DFT results

crystal & space group & system & method & remark & result & experimental value \\
\hline
RuIrCo & P3m1 & - & PBEsol & - & lattice parameter a 2.665 angstrom; unit-cell edge length c 12.43 angstrom; calculated density 15.29 g/cm3; avg. NN distance r$_{NN}$ 2.556 angstrom & - \\
GeSe$_2$ & Fdd2 & - & revM06 & - & theoretical smallest direct gap 4.259 eV & GeSe2 (P21/c): band gap 2.5 eV (crystalline) \\
NaTbSe$_2$ & R$\bar{3}$m & - & PBEsol & - & maximum atom-resolved spin moment 5.758 μ_B & - \\
3R beta-CuCNS & - & - & HLE17 & - & theoretical VBM–CBM gap 3.01 eV & optical gap 3.6 eV (β, p-type, absorption edge at 345 nm, diffuse reflectance) \\
AuPbBi & P3m1 & (0001)-plane biaxial strain: -1% & PBEsol & - & atomic volume 27.9 Å^3/atom & - \\
Mg2Pb3S4Se & Imm2 & - & HSE06 & - & calculated density 4.747 g/cm3; avg. NN distance r$_{NN}$ 2.640 angstrom; lattice parameter a 4.288 angstrom; lattice constant b 4.417 angstrom; unit-cell edge length c 32.41 angstrom; average nearest-neighbor distance at the 4-coordinate Pb site 2.857 angstrom & - \\
Ni9AlSn2 & I4/mmm & I4/mmm order with 56% unlike pairs & GAM & doubtful: it includes the strain energy of another functional's geometry & total energy with respect to the P4/mmm-ordered phase 3.852 meV/atom & - \\
Y$_2$Pt$_4$PbGa & P$\bar{3}$m1 & - & PBEsol & - & heat of formation -0.88 eV atom⁻¹ & - \\
Si & Ia$\bar{3}$ & - & r²SCAN & - & atomic volume 18.4 Å^3/atom & volume 18.26 Å³/atom (diffraction) \\
HfPt$_2$S$_2$Se$_4$ & P3m1 & under 1 GPa & rev-vdW-DF2 & - & atomic volume 21.0 Å^3/atom & - \\
Ga$_4$As$_3$Bi & P$\bar{4}$3m & shear strain of +1.5% between the [001] and [110] directions & HSE06 & - & theoretical smallest direct gap 0.265 eV & - \\
TeSe$_3$O & P1 & (001)-plane biaxial strain: -1.5% & TASK & - & theoretical smallest direct gap 1.754 eV & - \\
ordered Hf$_{0.5}$Ti$_{0.5}$Pd$_3$ & P4/mmm & - & r²SCAN & doubtful: the average over energy may be far from the value at the Fermi level itself, and can even change the other way & electronic DOS in a window of about ±0.4 eV centered on the Fermi energy 0.616 states/eV per atom & - \\
Ta$_3$WGe$_3$ & R3m & - & MACE-MPA-0 (machine-learned potential) & - & lowest zone-center optical phonon frequency (negative if imaginary) -52.54 cm^-1 & - \\
MgScPt$_2$Ga$_2$ & P$\bar{3}$m1 & - & r²SCAN-L & - & theoretical VBM–CBM gap 0.00 eV & - \\
HfMo$_2$VO$_8$ & C222 & - & PET-OMat-S (machine-learned potential) & not the ground state & incompressibility 172 GPa & - \\
TaSn2S2Se4 & C2/m & +0.75% shear strain between [010] and [100] & LDA & - & electronic DOS in a window of about ±0.2 eV centered on the Fermi energy 0.223 states/eV per atom & - \\
Co$_2$NiAl$_3$ & P4/mmm & - & PBEsol & - & electronic DOS in a window of about ±0.2 eV centered on the Fermi energy 0.566 states/eV per atom & - \\
KAuH3 & I4/mmm & - & vdW-DF2 & - & average electron effective mass 0.32 m_0 & - \\
HfP$_2$O$_6$F$_2$ & P$\bar{3}$m1 & - & r²SCAN+D3(BJ) & - & average electron effective mass 0.95 m_0 & - \\
Ba$_2$RuPbS$_6$ & P4/mmm & under 3 GPa & PBEsol & doubtful & spin polarization near the Fermi level -42.32 % & - \\
PbSiOSe$_2$ & P2$_1$2$_1$2$_1$ & - & HSE06 & - & Debye temperature Θ$_D$ from the average sound velocity 195.5 K & - \\
NiAs-type BaO & P6$_3$/mmc & (10$\bar{1}$0)-plane biaxial strain: -3%, cell clamped out of plane & LDA & - & E$_{strained}$ − E$_{unstrained}$ 23.64 meV/atom; average in-plane stress (σ$_{xx}$ + σ$_{yy}$)/2 (tensile > 0) -6.933 GPa & - \\
Al$_3$B$_3$P$_4$As$_2$ & P3m1 & - & PBEsol & - & incompressibility 101 GPa & - \\